{"formula": "Pb3Cd3S5Se", "sg": "P3m1", "xc": "HSE06@PBE", "calculated minimum vertical band gap [eV]": 1.502}
{"formula": "Zn2Cd3MgO6", "sg": "Cm", "xc": "PBEsol+U", "calculated minimum vertical band gap [eV]": 0.422}
{"formula": "ordered W0.5Mo0.5S1.5Se0.5", "sg": "P3m1", "case": "ε_biax = +2% in the (0001) plane, all other strains zero", "xc": "HSE06@PBE", "calculated minimum vertical band gap [eV]": 1.367}
{"formula": "PtHfS4", "sg": "P2/m", "xc": "GW (G0W0@PBE)", "calculated minimum vertical band gap [eV]": 1.587}
{"formula": "MgGeO2", "sg": "P4mm", "xc": "HSE06@PBE", "calculated minimum vertical band gap [eV]": 2.962}
{"formula": "Al3PAs2", "sg": "I-4m2", "case": "uniaxial strain ε = +2.4% along [001]", "xc": "HSE06@PBE", "calculated minimum vertical band gap [eV]": 2.576}
{"formula": "ordered Hf0.25Zr0.25Ti0.5O2", "sg": "C222", "case": "under biaxial strain of -0.75% in the (001) plane", "xc": "GGA-PBE", "calculated minimum vertical band gap [eV]": 2.214}
{"formula": "beta-Si3N4", "sg": "P63/m", "case": "-1% uniaxial strain along [0001]", "xc": "DFT-LDA", "calculated minimum vertical band gap [eV]": 4.461, "experimental value": "unstrained Si3N4 (γ, spinel, Fd-3m): band gap = 5.05 eV"}
{"formula": "PbSnSTe", "sg": "R3m", "xc": "PBE0@PBE", "calculated minimum vertical band gap [eV]": 1.038}
{"formula": "ordered GaP0.25As0.75", "sg": "Amm2", "case": "uniaxial strain ε = +2.4% along [100]", "xc": "HSE06@PBE", "calculated minimum vertical band gap [eV]": 0.980, "experimental value": "GaP0.25As0.75 (alloy, F-43m): band gap = 1.72 eV (film, photoluminescence)"}
{"formula": "GaAl7N8", "sg": "P3m1", "case": "at 3 GPa", "xc": "GGA-PBE", "calculated minimum vertical band gap [eV]": 3.474}
{"formula": "ordered Al0.5In0.5GaO3", "sg": "R3", "xc": "SCAN", "calculated minimum vertical band gap [eV]": 3.467}
{"formula": "gamma-Sn3N4", "xc": "GGA-PBE", "calculated minimum vertical band gap [eV]": 0.209, "experimental value": "band gap = 1.6 eV (γ, spinel, direct, approximate)"}
{"formula": "ordered Mg0.5Zn0.5Sn0.5Si0.5O3", "sg": "R3", "case": "same cell size and shape as MgZnGeSiO6", "xc": "PBE0@PBE", "calculated minimum vertical band gap [eV]": 5.713}
{"formula": "orthorhombic tridymite (SiO2)", "sg": "C2221", "case": "+2% biaxial strain in the (001) plane, other dimensions held", "xc": "PBE+D3(BJ)", "calculated minimum vertical band gap [eV]": 5.921, "experimental value": "unstrained SiO2 (P42/mnm): optical gap = 8.75 eV (single crystal, 290 K, optical absorption threshold)"}
{"formula": "TiZr2S6", "case": "sheet, -2.4% uniaxial strain in its plane, at right angles to a shortest lattice vector", "xc": "HSE03", "calculated minimum vertical band gap [eV]": 1.146}
{"formula": "TaScPb2O6", "sg": "Amm2", "xc": "HSEsol", "calculated minimum vertical band gap [eV]": 3.812}
{"formula": "Na2HCl", "sg": "R-3m", "case": "+3% biaxial strain in the (0001) plane, other dimensions held", "xc": "HSE06@PBE", "calculated minimum vertical band gap [eV]": 4.980}
{"formula": "ordered ZnSn0.25Ge0.25Si0.5N2", "sg": "P1", "case": "uniaxial strain ε = -2% along [100]", "xc": "GGA-PBE", "calculated minimum vertical band gap [eV]": 1.903}
{"formula": "LaYO3", "sg": "P3m1", "case": "+3% uniaxial strain along [11-20], other dimensions held", "xc": "HSE06@PBE", "calculated minimum vertical band gap [eV]": 6.207}
{"formula": "MgSiN2", "sg": "P3m1", "xc": "B3LYP", "calculated minimum vertical band gap [eV]": 3.326, "experimental value": "MgSiN2 (Pna21): smallest direct gap = 6.35 eV (film, optical transmittance)"}
{"formula": "ordered In0.5Al0.5P", "sg": "P-4m2", "xc": "B3PW91", "calculated minimum vertical band gap [eV]": 2.945, "experimental value": "In0.5Al0.5P (alloy, F-43m): smallest direct gap = 2.69 eV (film, 5 K)"}
{"formula": "ZrPtS4", "sg": "P2/c", "case": "at 4 GPa", "xc": "HSE06@PBE", "calculated minimum vertical band gap [eV]": 1.031}
{"formula": "pyrochlore Ta2Cd2O7", "case": "under biaxial strain of +3% in the (110) plane", "xc": "GGA-PBE", "calculated minimum vertical band gap [eV]": 2.388}
{"formula": "defect chalcopyrite In2ZnTe4", "xc": "PBE+D3", "calculated minimum vertical band gap [eV]": 0.836, "experimental value": "smallest direct gap = 1.87 eV (reflectivity)"}
{"formula": "4H-GaSe", "case": "under biaxial strain of +3% in the (0001) plane", "xc": "PBE0@PBE", "calculated minimum vertical band gap [eV]": 1.347, "experimental value": "GaSe (P63mc): band gap = 3.0 eV (film, 2 layers, 77 K, scanning tunnelling spectroscopy)"}
{"formula": "ordered Ge0.5Si0.5O2", "sg": "Cmmm", "case": "under biaxial strain of +1.5% in the (001) plane", "xc": "PBE+D3", "calculated minimum vertical band gap [eV]": 2.374}
{"formula": "AlCuTe2", "sg": "P3m1", "xc": "B3LYP", "calculated minimum vertical band gap [eV]": 0.291, "experimental value": "AlCuTe2 (I-42d): band gap = 2.06 eV (approximate)"}
{"formula": "4H-ZnS", "sg": "P63mc", "case": "-0.8% biaxial strain in the (10-10) plane", "xc": "PBE+D4", "calculated minimum vertical band gap [eV]": 2.297, "experimental value": "unstrained ZnS (4H, P63mc): band gap = 3.85 eV"}
{"formula": "monoclinic WO3", "sg": "P21/c", "case": "+1% biaxial strain in the (001) plane", "xc": "DFT-LDA", "calculated minimum vertical band gap [eV]": 1.145, "experimental value": "unstrained WO3 (P21/c): smallest direct gap = 3.5 eV (direct optical gap, photoelectrochemical)"}
{"formula": "Al3As2Sb", "sg": "I-4m2", "case": "under biaxial strain of -1% in the (001) plane", "xc": "B3LYP", "calculated minimum vertical band gap [eV]": 2.470}
{"formula": "HfZrO4", "sg": "R-3m", "xc": "GGA-PBE", "calculated minimum vertical band gap [eV]": 3.658}